Calculated properties

compound & space group & system & functional & remark & result & experimental value \\
\hline
In6As5Sb & P3m1 & - & PET-OMat-S (machine-learned potential) & - & average volume per atom 30.8 Å³/atom & - \\
orthorhombic GeSb$_{2}$SeTe$_{3}$ & Imm2, orthorhombic & - & DFT-PBEsol & - & E$_{form}$ -0.04 eV/atom & - \\
rhombohedral CdZnSn$_{2}$O$_{6}$ & R3, rhombohedral & (0001) biaxial strain, ε = -1.6% & DFT-PBE & - & m$_{e}$* 0.18 m_e & - \\
rhombohedral Al$_{2}$O$_{3}$ & R3m, rhombohedral & - & PET-OMAD-S (machine-learned potential) & - & average volume per atom 9.1 Å³/atom & Al2O3 (R-3c): volume = 8.50 Å³/atom (diffraction) \\
TiVO$_{4}$ & - & two-dimensional crystal, uniaxial ΔL/L$_{0}$ = -1.5% along the in-plane direction orthogonal to a shortest lattice vector & DFT-PBEsol & - & in-plane transverse strain 0.435 % & - \\
Al2PAs & P3m1 & +2% biaxial strain in the (0001) plane, other dimensions held & DFT-r2SCAN & - & total energy per atom referenced to zero strain 10.79 meV atom⁻¹; half-trace of the in-plane stress tensor (compression negative) 3.811 GPa & - \\
zinc-blende SiC & - & - & DFT-HSE06 & - & calculated band gap E$_{g}$ 2.27 eV & band gap = 2.3 eV (β, sphalerite, 298 K) \\
monoclinic InSbS$_{3}$ & C2/m, monoclinic & - & PBE+D3(BJ) & - & direction-averaged hole mass m$_{h}$ (harmonic mean) 0.713 m_e & - \\
orthorhombic TiWC$_{2}$ & Pmm2, orthorhombic & - & DFT-r2SCAN & - & calculated density 9.962 g/cm^3; average nearest-neighbor distance 2.176 Å; lattice parameter a 2.787 Å; lattice parameter b 2.956 Å; lattice parameter c 5.174 Å; ⟨d⟩ from the Ti site to its 6 NNs 2.237 Å & - \\
monoclinic TiTaMo$_{4}$ & P2/m, monoclinic & (001) biaxial strain, ε = +1.5% & LAK & - & DOS within ~0.2 eV of E$_{F}$ 0.783 states/eV per atom & - \\
cubic TiH$_{2}$ & Fm-3m, cubic & in the unit cell of ZrH$_{2}$ & DFT-PBE & - & E$_{Hill}$ 11.85 GPa; Poisson's ratio (Hill) 0.452 & - \\
tetragonal GeGaInTe$_{4}$ & I-4m2, tetragonal & - & rev-vdW-DF2 & - & DOS within ~0.2 eV of E$_{F}$ 0.526 states/eV per atom & - \\
tetragonal BaSrMo$_{2}$O$_{6}$ & P4/mmm, tetragonal & under biaxial strain of -3.6% in the (001) plane, other dimensions fixed & DFT-PBEsol & - & DOS within ~0.2 eV of E$_{F}$ 0.313 states/eV per atom; half-trace of the in-plane stress tensor (compression negative) -22.65 GPa & - \\
monoclinic Ga$_{2}$B$_{3}$N$_{3}$P$_{2}$ & Cm, monoclinic & in the unit cell of Al$_{2}$B$_{3}$N$_{3}$P$_{2}$ & DFT-r2SCAN & - & average nearest-neighbor distance 1.715 Å; average distance from the Ga site to its first coordination shell 1.939 Å & - \\
orthorhombic AuAg$_{3}$ & Pmmn, orthorhombic & uniaxially strained by +2.4% along [010], zero transverse strain & DFT-PBEsol & doubtful & total energy per atom referenced to zero strain 5.380 meV atom⁻¹ & - \\
cubic La$_{3}$Sn & Pm-3m, cubic & - & DFT-r2SCAN & - & Poisson's ratio (Hill) 0.275; longitudinal sound speed in the polycrystalline material 3.339 km/s; polycrystalline shear wave velocity 1.861 km/s; elastic-constant Debye temperature T$_{D}$ 194.1 K & - \\